DFT-HSE06 gives RbAg3HgS2 (space group P-3m1, No. 164) a calculated lowest direct bandgap of 0.89 eV.
r2SCAN+U predicts that Sr3CoO5 (space group P63) has a volume of 16 Å³/atom.
r2SCAN+rVV10 gives PbEuO2Cl (space group Cmcm, No. 63) a maximum atomic magnetic moment μ_max of 6.06 Bohr magnetons, a magnetization of 0.75 T, a magnitude of the spin polarisation of the Fermi-level density of states of 100 % and a min(E_non-FM) − EFM of 6 meV per magnetic atom.
DFT-PBE gives Cr2SbO6 (space group P4_2/mnm, No. 136) a D_calc of 5.61 g/cm³, a decomposition energy ΔEd (compound minus competing phases) of -2 meV atom⁻¹, a cohesive energy per atom of 5.01 eV per atom and an electronic density of states at the Fermi level N(EF) of 0.32 per eV per atom.
DFT-r2SCAN gives PbBiO2F (space group P-1, No. 2) an E_form of -1.7 eV per atom.
DFT-r2SCAN gives K2TaO3F (space group I4mm) a D_calc of 5.07 g/cm³, a decomposition energy ΔEd (compound minus competing phases) of 4 meV atom⁻¹ and a cohesive energy per atom of 5.65 eV per atom.
DFT-r2SCAN predicts that spinel LiInCr4O8 has a maximum atomic magnetic moment μ_max of 2.39 Bohr magnetons, a magnetization of 0.00 T and a min(E_non-FM) − EFM of -27 meV per magnetic atom.
DFT-r2SCAN predicts that MoTc2N2 (space group R3m, No. 160) has a shear modulus of elasticity of 204 GPa and an E of 513 GPa.
DFT-r2SCAN gives Li9Cr3N8 (space group Pmm2, No. 25) a calculated band-gap energy of 0.3 eV.
r2SCAN+rVV10 predicts that KRe3O2N4 (space group Cm, No. 8) has a shear modulus of elasticity of 34 GPa and an E of 89 GPa.
DFT-r2SCAN gives Cs2AgFeF6 (space group Fm-3m) a calculated band-gap energy of 1.8 eV.
DD-r2SCANH with spin-orbit coupling predicts that Sr2Sb2O2Se3 (space group C2/c) has a calculated band-gap energy of 2.3 eV. As measured, Sr2Sb2O2Se3 (P21/c) has a band gap of 1.72 eV (powder, diffuse reflectance).
r2SCAN+rVV10 predicts that CsGdBeTe3 (space group Cmcm, No. 63) has a calculated lowest direct bandgap of 1.66 eV.
r2SCAN+U predicts that cubic BaFeO3 (space group Pm-3m, No. 221) has a B0 of 150 GPa. Experiment gives it a bulk modulus of 120 GPa (powder X-ray diffraction in a diamond-anvil cell to 50 GPa).
DFT-HSE06 gives Rb2TlLu2F9 (space group P-3m1, No. 164) an E_form of -3.5 eV per atom.
DFT-r2SCAN gives SrPd2P2 (space group I4/mmm, No. 139) an E_form of -0.9 eV per atom.
DFT-HSE06 gives zircon-type YPO4 a calculated band-gap energy of 7.8 eV. Measurements on YPO4 (I41/amd) find a band gap of 8.1 eV.
r2SCAN+rVV10 predicts that TaBrCl4 (space group Pmmn, No. 59) has a D_calc of 3.52 g/cm³, a decomposition energy ΔEd (compound minus competing phases) of 58 meV atom⁻¹ and a cohesive energy per atom of 3.99 eV per atom.
r2SCAN+U predicts that Bi2MnCrO6 (space group P1, No. 1) has a volume of 12 Å³/atom.
r2SCAN+U gives FeVO3 (space group Cmcm, No. 63) a maximum atomic magnetic moment μ_max of 3.29 Bohr magnetons, a magnetization of 0.81 T and a min(E_non-FM) − EFM of 5 meV per magnetic atom. In the lab, FeVO3 (phase not stated) shows a saturation moment per atom of 0.03 μB (4.2 K, at 11 kG, weak net moment, vibrating coil magnetometer).
DFT-HSE06 gives BaB2O3F2 (space group C2, No. 5) a volume of 11 Å³/atom.
DFT-r2SCAN gives Mn2Ir4P (space group I4/mmm, No. 139) a calculated band-gap energy of 0.0 eV.
DFT-r2SCAN gives Li4VO4F (space group Cc, No. 9) a net spin moment of 0.0 μB per atom.
DFT-r2SCAN gives Re3C (space group P-3m1, No. 164) an E_form of -0.1 eV per atom.